Simulation summary

In<sub>2</sub>ZnTe<sub>2</sub> (P2<sub>1</sub>/m) by GGA-PBEsol → density 6.561 g/cm^3, average nearest-neighbour interatomic distance 2.788 Å, a-axis length 6.453 Å, b-axis lattice constant 4.210 Å, length of lattice vector c 10.35 Å, conventional unit cell angle β 97.81 deg
BaPb<sub>2</sub>Te<sub>3</sub> (P-3m1), +1% equibiaxial strain in (0001) by LDA → hole effective mass m<sub>h</sub>* harmonically averaged over directions 0.325 m0, median photon energy hν for optical transitions 2.690 eV
W<sub>4</sub>PdGaS<sub>8</sub> (F-43m) by GFN1-xTB (tight binding) → lowest ω<sub>opt</sub>(Γ) (< 0 if imaginary) 63.09 cm-1
CuLuTe<sub>2</sub> (R-3m) by HSE → density 7.831 g/cm^3, average nearest-neighbour interatomic distance 2.940 Å, a-axis length 4.230 Å, length of lattice vector c 20.27 Å, ⟨d⟩ from the Cu site to its 6 NNs 2.910 Å
FeAg<sub>3</sub>F<sub>7</sub> (Cmmm), under +1.8% shear between [100] and [001] by r²SCAN → DOS within ~0.4 eV of E<sub>F</sub> 0.359 states/eV per atom, spin polarisation near the Fermi level 55.67 %, largest atomic spin magnetic moment 4.246 μB, E<sub>strained</sub> − E<sub>unstrained</sub> 0.190 meV per atom, shear stress σ<sub>s</sub> 0.229 GPa
Co<sub>2</sub>Pt<sub>2</sub>Ni<sub>3</sub> (C2/m), +2.4% axial strain in the [010] direction by PBEsol+DMFT → maximum dynamically screened moment of a d shell in the paramagnetic state 1.216 μB, highest instantaneous on-site magnetic moment of the d electrons 1.762 μB, quasi-particle mass in units of the bare band mass 2.453
Sr<sub>8</sub>Ir<sub>4</sub>Fe<sub>3</sub>Co (R3m) by GGA-PBEsol → E<sub>f</sub> -0.04 eV/atom
Mn5In (Cmmm) by PET-OMat-S (machine-learned potential) → Hill shear modulus 64.49 GPa, E<sub>VRH</sub> 165.4 GPa, ν<sub>H</sub> 0.282, longitudinal sound velocity v<sub>l</sub> (polycrystalline) 5.056 km s⁻¹, polycrystalline transverse sound velocity 2.785 km s⁻¹, θ<sub>D</sub> from the mean sound velocity 393.4 K
6R-TaSe<sub>2</sub> (R3m), +0.5% axial strain in the [11-20] direction by r²SCAN+D3(BJ) → DOS within ~0.2 eV of E<sub>F</sub> 0.601 states/eV per atom, E<sub>strained</sub> − E<sub>unstrained</sub> 0.258 meV per atom, σ (uniaxial, tension positive) 0.731 GPa
θ-Al<sub>2</sub>O<sub>3</sub> (C2/m) by GGA-PBEsol → mean atomic volume 9.4 Å^3/atom [experimental value: volume = 9.37 Å³/atom (diffraction)]
Na<sub>2</sub>SnBr<sub>4</sub> (Cmmm) by r²SCAN → E<sub>f</sub> -1.48 eV/atom
WMoCo8Al2 (P3m1) by r²SCAN (remark: doubtful) → K<sub>0</sub> 194 GPa